Compound; Symmetry; System; Functional; Remark; Result; lab value
In2SeMoO8; Cmmm; -; r2SCAN; -; "mass per unit volume 6.114 g/cm3; mean nearest-neighbour distance 1.953 Å; lattice parameter along the a axis 6.636 Å; lattice constant b 6.917 Å; lattice constant c 6.302 Å; mean Se-site bond distance (CN = 6) 2.019 Å"; -
LiC2O2; C2/m; +2% biaxial strain in the (010) plane, other dimensions held; HSE06; -; "mean nearest-neighbour distance 1.395 Å; shortest bond length from O to its first coordination sphere 1.245 Å; maximum first-shell bond length around oxygen 1.250 Å"; -
Ga2SbAs; Cm; -; PET-OMAD-S (machine-learned potential); -; "maximum zone-centre phonon frequency ω_max of the modelled cell 247.5 cm-1; E_mix (ref. GaSb and GaAs, both R-3m) 6.863 meV/atom"; -
KNa2AsS4; I-42m; -; r2SCAN; -; hole effective mass (harmonic mean over directions) 1.705 mₑ; -
WRhPtNi; I-4m2; -; HSE06; -; volume 14 Å^3/atom; -
Ta8Ir; I4/mmm; -; SevenNet-l3i5 (machine-learned potential); -; ΔH_f -0.2 eV atom⁻¹; -
HP-bismuth oxide; -; +0.8% biaxial strain in the (0001) plane; PBEsol; -; "minimum optical phonon frequency ω_min at the Γ point (imaginary modes negative) 39.41 cm-1; ⟨ε_∞⟩ 7.604; polarization-averaged long-wavelength refractive index 2.757; linear birefringence (e-ray index minus o-ray index) 0.023"; unstrained Bi2O3 (monoclinic, P21/c): refractive index 2.45 (at 589 nm, only one index listed)
RbYTe2; R-3m; -; PBEsol; -; "minimum optical phonon frequency ω_min at the Γ point (imaginary modes negative) 66.62 cm-1; ⟨ε_∞⟩ 6.809; polarization-averaged long-wavelength refractive index 2.609; linear birefringence (e-ray index minus o-ray index) -0.442"; -
CdSnZn2Te4; I-4; +1.5% uniaxial strain along [001]; r2SCAN; -; "strain energy per atom 0.414 meV/atom; uniaxial tensile stress (negative in compression) 0.267 GPa"; -
LiRhIn2; Fm-3m; -; LDA (VWN); -; "density of states within about 0.2 eV of the Fermi energy 0.369 states/eV per atom; ⟨v_F⟩ 9.014 10⁵ m/s"; -
CaIn2TiO6; R3; at 9 GPa; rev-vdW-DF2; -; calculated direct band gap 3.078 eV; -
Ba3Mg2As4; C2/m; at 6 GPa; r²SCAN0; -; calculated E_g 0.3 eV; -
Ag2GeS2Te; Cmc2_1; +3% shear strain between [010] and [001]; PET-MAD-S 1.6 (machine-learned potential); -; minimum optical phonon frequency ω_min at the Γ point (imaginary modes negative) 23.02 cm-1; -
KAsTe2; R3m; -; evGW@r²SCAN; -; calculated E_g 1.4 eV; -
Mo3Ru; P4/mmm; -; OFR2; -; "density of states within about 0.2 eV of the Fermi energy 1.172 states/eV per atom; ⟨v_F⟩ 3.523 10⁵ m/s"; -
Ba2ZrPbO6; Fm-3m; +0.5% uniaxial strain along [111]; PET-MAD-S 1.6 (machine-learned potential); -; "strain energy per atom 0.225 meV/atom; uniaxial tensile stress (negative in compression) 0.955 GPa"; -
Ti7NbC4; R3m; -; HSE06; -; bulk modulus B 159 GPa; -
ZrSi2Ge; I4/mmm; -; LDA; -; ΔH_f -0.3 eV atom⁻¹; -
Co3NiAl8; Pm-3m; -; HSE06; -; ΔH_f -0.2 eV atom⁻¹; -
SrC2N2Se2; C2/c; on the lattice of CaC2N2Se2; r2SCAN; -; "mean nearest-neighbour distance 1.548 Å; mean Sr-site bond distance (CN = 4) 2.615 Å"; -
beta-sodium disulfide; -; +3% biaxial strain in the (0001) plane; PBEsol; without LO-TO splitting; highest phonon wavenumber at q = 0 (without LO–TO splitting) 443 cm-1; unstrained NaS (P63/mmc): highest zone-centre phonon 450 cm⁻¹ (powder, Raman)
LuSi2NbO8; I-4; -; HSE06; -; calculated E_g 4.3 eV; -
Y2GeBrCl; C2/m; -; HSE06+D3(BJ); -; "hole effective mass (harmonic mean over directions) 0.539 mₑ; E_mix (ref. Y2GeCl2 and Y2GeBr2, both P-3m1) 1.520 meV/atom"; -
Mg2AuRh; Fm-3m; -; PBEsol+DMFT; -; "maximum dynamically screened moment of a d shell in the paramagnetic state 0.083 Bohr magnetons; largest instantaneous d-shell magnetic moment 0.950 Bohr magnetons; effective mass enhancement 1.085"; -
ZrRuAl2; F-43m; -; WC; doubtful: the gap is so narrow that the bands may be inverted; hole effective mass (harmonic mean over directions) 0.439 mₑ; -
Hf4CN; Cmmm; -; rSCAN; -; calculated E_g 0.0 eV; -
Sc4As3S; Cmmm; -; PBEsol; -; volume 19 Å^3/atom; -
MgSn2P2; Cmc2_1; -; vdW-DF3-opt2; -; ΔH_f -0.2 eV atom⁻¹; -
CuNi3Al4; Cmmm; -; r²SCAN-L; -; volume 12 Å^3/atom; -
HfV2SiC4; P3m1; on the lattice of HfCr2SiC4; r2SCAN; -; density of states within about 0.2 eV of the Fermi energy 0.516 states/eV per atom; -
iron tetranitride; P-1; -3% biaxial strain in the (001) plane; PET-OMat-S (machine-learned potential); without LO-TO splitting; highest phonon wavenumber at q = 0 (without LO–TO splitting) 1222 cm-1; -
CrTiCoSi; F-43m; -; PBEsol; -; net spin moment 0.2 μB/atom; -